Computed values

PET-OMAD-S (machine-learned potential) gives CaPbS2 (space group P4/mmm) a formation energy of -1.37 eV/atom.
PW91 gives KTaO2S (space group P4mm) (remark: doubtful: it includes the strain energy of another functional's geometry) a formation energy of -2.15 eV/atom.
PBEsol gives PtNi (space group Pmmn) a formation energy of -0.04 eV/atom. Experimentally, PtNi (P4/mmm) has a formation enthalpy of -0.096 eV/atom (298 K, calorimetry).
PBEsol gives PbGeSeTe (space group R3m) a formation energy of -0.29 eV/atom.
PET-OMAD-S (machine-learned potential) predicts that TlInSSe (space group P4/mmm) has a formation energy of -0.34 eV/atom.
PBEsol predicts that Pb2Ge5C (space group P3m1) has a formation energy of 0.66 eV/atom.
r2SCAN gives Ni2TlS2 (space group I4/mmm) (remark: doubtful: it includes the strain energy of another functional's geometry) a formation energy of -0.40 eV/atom.
r2SCAN gives ordered In0.4Ga0.6Sb (space group R3m) a formation energy of -0.21 eV/atom.
PBEsol predicts that Hf2TiSiO8 (space group I-4m2) has a formation energy of -3.30 eV/atom.
SevenNet-0 (machine-learned potential) predicts that ordered Hf0.75Zr0.25Se2 (space group Amm2) has a formation energy of -1.15 eV/atom.
r²SCAN+rVV10+SOC predicts that Ge2BiInS5 (space group P3m1) has a formation energy of -0.41 eV/atom.
PBE gives ordered Ge0.5Si0.5O2 (space group I41md) (remark: doubtful: it includes the strain energy of another functional's geometry) a formation energy of -1.97 eV/atom.